DFT (PBE) predicts that orthorhombic Al1 Hf2 O1 Rb1 S5 (Amm2, No. 38) has an a of 4.952 Å, a unit-cell parameter b of 9.159 Å, a lattice parameter c of 10.24 Å, a crystallographic density Dx of 4.617 g/cm³ and an average nearest-neighbor distance of 2.313 Å.

PW91 predicts that ZrAlFe4 (Pmma) (no spin) has a calculated electronic band gap of 0.00 eV.

Experiment gives unstrained FeSi (cubic B20, P213) a highest zone-centre phonon of 436 cm⁻¹ (Raman scattering). DFT (PBE) gives epsilon-FeSi (P213, No. 198) (+0.8% uniaxial strain along [001]) (remark: without LO-TO splitting) a maximum zone-center phonon frequency (no LO-TO splitting) of 465 cm^-1.

PET-OMAD-S (machine-learned potential) predicts that chalcopyrite ZnGeAs2 (I-42d) has a modulus of rigidity (Hill average) of 36.83 GPa, a modulus of elasticity (Hill average) of 93.02 GPa, a C11 of 98.55 GPa, a C12 of 50.79 GPa, a C13 of 48.03 GPa and a C33 of 97.48 GPa.